Crystal  Symmetry  System  Method  Remark  V/N [Å³/atom]  experimental value
Ca2Si3GeO10  P-1  -  rigid-ion Morse (force field)  -  10.8  -
KTlI2 (potassium thallium iodide)  R3m  +4.5% uniaxial strain parallel to [11-20]  SG4  -  43.5  -
Sc6O (scandium oxide)  P-31m  P = 0.5 GPa  MACE-MPA-0 (machine-learned potential)  -  20.5  -
YZn3As3 (yttrium zinc arsenide)  P63/mmc  -  DFT (PBEsol)  -  20.8  -
BaMgO2 (barium magnesium oxide)  P4/nmm  P = 16 GPa  DFT (PBEsol)  -  13.1  -
Ir3Mn3Mo3Si2Ge  Imm2  -  DFT (PBEsol)  -  13.3  -
CaF2-type NiSi2  -  -  DFT (PBEsol)  -  13.0  volume 13.17 Å³/atom (diffraction)
In3PtSn8  Pm-3m  -  DFT (r2SCAN)  -  28.5  -
ScGa2Al2N5 (scandium gallium aluminum nitride)  R3m  -0.5% biaxial strain parallel to (0001)  DFT (PBEsol)  -  11.5  -
Co4HfNbSi4 (cobalt hafnium niobium silicide)  Cmmm  -  hybrid DFT (HSE06)  -  12.7  -
SnLi2GeS4  I-42m  -  PET-MAD-S 1.6 (machine-learned potential)  -  20.4  -
Rb6Te2SeS  P3  -  TM  -  40.3  -
BaZrPb2O6 (barium zirconium lead oxide)  P4mm  -  DFT (r2SCAN)  -  15.2  -
Ge2Sn  I-4m2  -  DFT-LDA  -  25.4  -
Ba2SrRuS6  R-3  -  DFT (r2SCAN)  not the ground state; doubtful  26.5  -
half-Heusler SnPtZr  -  -3% uniaxial strain parallel to [001]  hybrid DFT (HSE06)  -  21.2  -
Hf-Ti-Au compound HfTiAu  P4/nmm  -  hybrid DFT (HSE06)  -  18.6  -
IrAg2CuAl4  P3m1  -0.8% uniaxial strain along [11-20]  DFT (PBEsol)  -  15.5  -
Sr-Ag-In compound SrAgIn  Imm2  -  vdW-DF-cx  -  26.8  -
CsHg2GaSe4 (cesium mercury gallium selenide)  I222  -  DFT (PBEsol)  -  31.4  -
Hf3ZrPd6Ag2  I4mm  -  DFT (r2SCAN)  -  17.3  -
InLaCuGa2  I-4m2  -  AM05  -  20.0  -
MgTiRuIr  Imm2  -  MACE-MPA-0 (machine-learned potential)  -  14.9  -
Mo4Se7S  Cm  -  r2SCAN+rVV10  -  20.9  -
Be2Si2PAs3  C2  -  DFT (PBEsol)  -  18.1  -
RbAgSe  P4/nmm  -  r2SCANh  -  28.2  -
Mg3Pb2HgS6 (magnesium lead mercury sulfide)  P3m1  -  hybrid DFT (HSE06)  -  27.0  -
fcc Au  -  -  r2SCAN+D4  -  17.4  volume 16.96 Å³/atom (diffraction)
Cs2KAlCl6 (cesium potassium aluminum chloride)  Fm-3m  -  DFT (PBEsol)  -  29.4  -
KH2N  P21/m  -  SCAN+rVV10  -  12.6  volume 13.86 Å³/atom (diffraction)
Lu6TaO12 (lutetium tantalum oxide)  R-3  -  hybrid DFT (HSE06)  -  12.9  -
K2InBiBr6 (potassium indium bismuth bromide)  R3  -  DFT-LDA  -  35.6  -